Crystal  Symmetry  Case  Method  Remark  Result  measured
PbSi5  No. 12  -  DFT (LDA)  -  volume per atom 23 Å³ per atom  -
KRbH2F4  I422  at 4 GPa  OFR2  -  volume per atom 13 Å³ per atom  -
Mg6Ga3Si2Ge  No. 5  -  AM05  doubtful: it includes the strain energy of another functional's geometry  ΔE_mix vs. Amm2 Mg2GaSi and Amm2 Mg2GaGe 0.280 meV per atom  -
Y2PtAg  Amm2  -  PET-OMat-S (machine-learned potential)  without LO-TO splitting  maximum zone-center phonon frequency (no LO-TO splitting) 175 cm⁻¹  -
Ti3Si  No. 223  -  GW (G₀W₀@PBE)  -  electronic density of states near the Fermi level (within about 0.2 eV) 1.417 states/eV per atom  -
ScPtRhIn  F-43m  -  DFT-r2SCAN  -  density 11.22 g/cm^3; ⟨d_NN⟩ 2.802 Å; lattice parameter a 6.471 Å; avg. NN distance at the Rh site (8 neighbors) 2.802 Å  -
BeO  No. 136  +2.4% biaxial strain in the (001) plane  LMBJ  -  theoretical direct gap E_g,dir 9.177 eV  unstrained BeO (wurtzite, P63mc): band gap = 10.6 eV
InGaZnO4  No. 160  +1.5% uniaxial strain along [1-100]  PET-OMat-S (machine-learned potential)  -  volume per atom 12 Å³ per atom  -
HfTi2Re  No. 71  -  MACE-MPA-0 (machine-learned potential)  -  volume per atom 17 Å³ per atom  -
HfFeIrIn  No. 216  -2.4% biaxial strain in the (110) plane  PBEsol+DMFT  -  maximum dynamically screened moment of a d shell in the paramagnetic state 0.370 Bohr magnetons; maximum instantaneous local moment of a d shell 1.739 Bohr magnetons; mass enhancement factor 1.607  -
RuIrNiAl3  No. 156  -  DFT-r2SCAN  -  room-temperature resistivity 9 μΩ·cm  -
Sc3GaSe4Te2  No. 5  -  DFT-r2SCAN  -  volume per atom 27 Å³ per atom  -
CaPd3B  No. 99  +3% shear strain between [001] and [110]  DFT-r2SCAN  -  ⟨d_NN⟩ 2.263 Å; shortest Ca–neighbor distance in the first coordination shell 2.874 Å; first-shell Ca bond distance (max.) 3.337 Å  -
CaMg2NAs  No. 123  -  DFT-r2SCAN  -  E_form -1.0 eV/atom  -
TiGaB  No. 187  -1% biaxial strain in the (0001) plane  DFT-PBEsol  -  lattice parameter a 3.485 Å; c-axis length 3.357 Å; density 6.037 g/cm^3; ⟨d_NN⟩ 2.215 Å; shortest Ti–neighbor distance in the first coordination shell 2.620 Å; first-shell Ti bond distance (max.) 2.620 Å  -
Ba2MgO2I2  No. 139  -  DFT-r2SCAN  -  m_h* (harmonic average over directions) 0.835 m_e  -
InGa5P4As2  No. 156  -  GFN1-xTB (tight binding)  -  G_H 33.46 GPa; Young's modulus (Voigt–Reuss–Hill average) 85.86 GPa; elastic tensor component C11 114.9 GPa; elastic tensor component C12 42.41 GPa; elastic tensor component C13 37.06 GPa; elastic tensor component C33 131.3 GPa  -
Ca2AgSn  P4/mmm  -  PET-OMAD-S (machine-learned potential)  -  lowest zone-center optical phonon frequency (negative if imaginary) 73.69 cm⁻¹  -
Mg2GaPN4  Pmn21  +1.6% biaxial strain in the (001) plane  M05  -  theoretical direct gap E_g,dir 5.027 eV  -
Y6Pb3O2  No. 139  -  DFT (LDA)  -  electronic density of states near the Fermi level (within about 0.4 eV) 0.513 states/eV per atom; G_H 43.49 GPa; Young's modulus (Voigt–Reuss–Hill average) 111.0 GPa; elastic tensor component C11 140.8 GPa; elastic tensor component C12 66.72 GPa; elastic tensor component C13 44.06 GPa  -
Ti4InSiC2  No. 187  -  DFT-r2SCAN  -  room-temperature resistivity 23 μΩ·cm  -
fluorite TiO2  No. 225  -  DFT-HSE06  -  theoretical band gap 2.6 eV  TiO2 (phase not stated): band gap = 3.05 eV (above 800 K)
LiCu3  No. 166  -  DFT-r2SCAN  -  volume per atom 12 Å³ per atom  -
γ′-Ni3Al  -  +1.6% biaxial strain in the (001) plane, other dimensions held  WC  -  magnetization M 0.1 μB/atom  unstrained Ni3Al (L12, Pm-3m): saturation moment per atom = 0.0575 μB